BaTi(PO4)2 (space group C2/m) by HSE -> theoretical minimum vertical gap between the valence and conduction bands 4.49 eV
CuNbBr₃Cl₃ (space group R3, rhombohedral) by r²SCAN with spin-orbit coupling -> overall proportion of CBM spin polarization along one axis from r2SCAN 63 %, valley splitting at the valence band maximum (r2SCAN) 0.000 meV
Mg(OH)F (space group Pmn2₁, orthorhombic) by r²SCAN -> V/N 8.7 A^3/atom; vs expt.: Mg(OH)F (Pnma): volume 9.10 Å³/atom (diffraction)
SrRh₃As (space group P4mm, tetragonal) by linear response in PBEsol -> electron-phonon coupling constant λ 0.47
ScAlSi (space group Cmcm, orthorhombic) by GGA-PBEsol -> αK_T (PBEsol, 300 K) 3.36 MPa/K
K3Cu3Bi2 (space group R-3m) by r²SCAN+rVV10 -> V/N 28.3 A^3/atom
KNaSO₄ (space group P3, trigonal) by r²SCAN -> net magnetic moment μ 0.00 μ_B/atom
Cd5Ti7SnO20 (space group P1) by r²SCAN -> formation energy per atom -2.53 eV per atom
Sr₂MgWO₆ (space group I4/m, tetragonal) by an independent-particle absorption spectrum (r²SCAN, shifted to HSE06's gap) -> double refraction for 589 nm light 0.007, real refractive index (589 nm) 2.10, theoretical absorption onset relative to the band gap 0.23 eV
Ba₃O₂Te (space group Immm, orthorhombic) by r²SCAN -> theoretical minimum vertical gap between the valence and conduction bands 2.23 eV
2H-PbI₂ (space group P3̄m1, trigonal) by r²SCAN+rVV10 -> low-frequency dielectric constant 16.6; vs expt.: static permittivity 20.8 (at 0.5-1 MHz)
TlAgHfTe3 (space group P21/m) by GGA-PBEsol -> V/N 28.6 A^3/atom
LiTlSe (space group P4/nmm, tetragonal) by LDA -> formation energy per atom -0.76 eV per atom
Mg2Ti3CN4 (space group R-3m) by r²SCAN -> bulk elastic modulus 225 GPa
ordered Hg₀.₅Zn₀.₅Cl₂ (space group P4̄2c, tetragonal) by HSE06+D3 -> theoretical minimum vertical gap between the valence and conduction bands 3.86 eV, ρ 4.23 g/cc, energy above the convex hull of competing phases 36 meV atom⁻¹
TiPN₃ (space group Amm2, orthorhombic) by r²SCAN -> V/N 12.7 A^3/atom
Ni₃In₂Ga (space group P6/mmm, hexagonal) by r²SCAN -> formation energy per atom -0.24 eV per atom
Mg₂ScS₃ (space group C2/m, monoclinic) by r²SCAN -> net magnetic moment μ 0.00 μ_B/atom
ordered Cs₀.₅Rb₀.₅PdTe₂ (space group P2/c, monoclinic) by HSE -> theoretical energy band gap 1.10 eV
Ni₃ZnGaGe (space group P6̄m2, hexagonal) by phonons alone in PBEsol, at 300 K -> electron MFP at 300 K 11.0 nm
Tl₂ZnAlTe₅ (space group Imm2, orthorhombic) by r²SCAN+rVV10 -> lowest plasma frequency ω_p along any direction 0.16 eV, largest principal plasma frequency 5.25 eV, √⟨v_F²⟩ 14.43 10⁵ m/s, resistivity–mean free path product 44.6 10⁻¹⁶ Ω m², ρλ along the best axis 29.5 10⁻¹⁶ Ω m², current spin polarization (I_maj − I_min)/(I_maj + I_min) 0.0 %
Rh2O3(II)-type Ga₂O₃ by Boltzmann equation in r²SCAN -> fraction of the phonon thermal conductivity carried by interband tunneling at 300 K (r2SCAN BTE) 7 %, mean phonon thermal conductivity at 300 K calculated with the r2SCAN functional 9.49 W/m·K, max-to-min anisotropy ratio of the phonon thermal conductivity at 300 K from r²SCAN BTE calculations 1.13, lowest principal lattice thermal conductivity at 300 K from the phonon Boltzmann equation with r2SCAN force constants 8.94 W/m·K, average relative linewidth ⟨Γ/ω⟩ at 300 K from the r2SCAN phonon Boltzmann equation 2.1 %; vs expt.: Ga2O3 (β, C2/m): thermal conductivity 21 W/(m K)
LiBa₂AlS₄ (space group P2₁/m, monoclinic) by r²SCAN+rVV10 -> ρ 3.69 g/cc, energy above the convex hull of competing phases -16 meV atom⁻¹, cohesive energy 4.77 eV per atom
TlMg₂SbTe₄ (space group R3̄m, rhombohedral) by r²SCAN+rVV10 -> V/N 30.8 A^3/atom